magnesium cyanamide in I4̄2d / derived from G0W0 from HSE06 / E_g(G0W0) − E_g(HSE06) 1.76 eV
O'3-sodium nickel oxide / r²SCAN, under hydrostatic pressure / B (hydrostatic compression) 127 GPa
SrIrF₆ in R3̄ / the RPA on formation and cohesion (on r²SCAN's orbitals) / cohesive energy E_coh from ACFDT-RPA 4.11 eV/atom / E_f (RPA) -2.47 eV/atom
Th₃GeSi in Cmmm, (100) facet / DFT (r2SCAN) / surface formation energy 1.5 J/m²
Ba(SH)2 in P-3m1 / r²SCAN+rVV10 / K_0 15 GPa
MgInGaO4 in Imma / DFT (r2SCAN) / average volume per atom 11 Å^3/atom
rock-salt tantalum carbide in Fm3̄m / DFT (r2SCAN) / average volume per atom 11 Å^3/atom; vs lab value: volume = 11.04 Å³/atom (diffraction)
orthorhombic lanthanum borate, (101) facet / DFT (r2SCAN) / VBM depth below vacuum 5.7 eV
Ti5Mn7 in P-3m1 / DFT (r2SCAN) / maximum on-site magnetic moment 2.64 Bohr magnetons / spontaneous magnetization 0.51 T / abs(P(E_F)) 6 %
Ti₃Sn₂O₁₀ in Cmm2 / DFT (r2SCAN) / formation energy from the elements -2.7 eV/atom
SrCaMnO₄ in I4mm, (100) facet / DFT (r2SCAN) / surface formation energy 1.2 J/m²
K₂CdZnF₆ in Fm3̄m / DFT (r2SCAN) / D_calc 4.11 g/cm3 / formation energy with respect to competing phases 10 meV atom⁻¹ / crystal binding energy relative to isolated atoms 3.71 eV/atom
PbFCl-type calcium hydride bromide, (001) facet / r²SCAN+rVV10 / surface formation energy 0.1 J/m²
NiIr2Se4 in C2/m / PBEsol+DMFT at 600 K with a fixed double counting, paramagnetic / paramagnetic DMFT band gap 0.0 eV / ratio of the DMFT effective mass to the band mass 1.61 / DMFT Sommerfeld coefficient per mole of formula units 20.5 mJ/(mol K²) / highest DMFT-calculated instantaneous local moment along the quantization axis 1.06 Bohr magnetons / maximum persistent local magnetic moment along one axis in the paramagnetic state (DMFT) 0.48 Bohr magnetons
tetracalcium trialuminate in I4̄3m, (110) facet / DFT (r2SCAN) / VBM depth below vacuum 4.8 eV
CaBe₂N₂ in I4/mcm, (001) facet / DFT (r2SCAN) / surface formation energy 1.1 J/m²
La₃Tl in Pm3̄m / DFT (r2SCAN) / shear modulus G 22 GPa / modulus of elasticity 55 GPa
Mn₆FeZnN₂ in P4/mmm / DFT (r2SCAN) / K_0 125 GPa
gamma-sodium ferrite, transition: Néel / r²SCAN+U fit to orders / mean-field Néel temperature T_N from energy mapping 1155 K / Weiss constant from a fit to ordered spin states -1219 K / magnon bandwidth W from a fit to the energies of magnetic configurations 119 meV / spin-wave velocity v_sw from exchange constants fitted to different magnetic orders 35.6 km/s
Ni₅O₆ in C2/m / r²SCANh / maximum on-site magnetic moment 1.65 Bohr magnetons / spontaneous magnetization 0.00 T / FM stabilisation energy against the most favourable competing order -62 meV per magnetic atom
Ca₃As₂P in P6̄2m, (112̄2) facet / DFT (r2SCAN) (remark: may be polar) / surface formation energy 0.9 J/m²
BaSr₂MgSi₂O₈ in P3̄m1, neutral oxygen vacancy / r²SCAN with the RPA's correction / RPA-corrected vacancy formation energy of the most electronegative element 5.99 eV
TiGeO3 in R-3 / r²SCAN+U+rVV10 / average volume per atom 14 Å^3/atom
antifluorite rubidium oxide / r²SCANh / theoretical min. direct gap 3.21 eV / D_calc 4.07 g/cm3 / formation energy with respect to competing phases -128 meV atom⁻¹; vs lab value: density = 4 g/cm³
Na₂PtSe₂ in Cmc2₁ / HSE06+D3 / average volume per atom 21 Å^3/atom
zinc-blende gallium arsenide / DFT (r2SCAN) / r2SCAN electronic dielectric constant 11.46; vs lab value: electronic permittivity = 11.1 (square of high-frequency refractive index)
SrAg₈Ga₄ in I4/mmm / the RPA on the volume (on r²SCAN's orbitals) / V_0 (RPA) 18.98 Å^3/atom
K₃Fe₂Se₄ in Pnma / hybrid DFT (HSE06) / theoretical min. direct gap 2.46 eV / theoretical fundamental gap including spin–orbit effects 2.41 eV
CrB-type HfAl in Cmcm / DFT (r2SCAN) / average volume per atom 19 Å^3/atom
ZnFeRhO₄ in Imma / the RPA on the spins' coupling (on r²SCAN+U's orbitals) (remark: too small to rank the orders) / RPA energy difference ΔE = E(AFM) − E(FM) -2 meV per magnetic atom
half-Heusler NbRhSn / DFT (r2SCAN) / average volume per atom 20 Å^3/atom; vs lab value: volume = 19.21 Å³/atom (diffraction)
HfNiSi in Pnma / DFT (r2SCAN) / net spin moment 0.0 Bohr magnetons per atom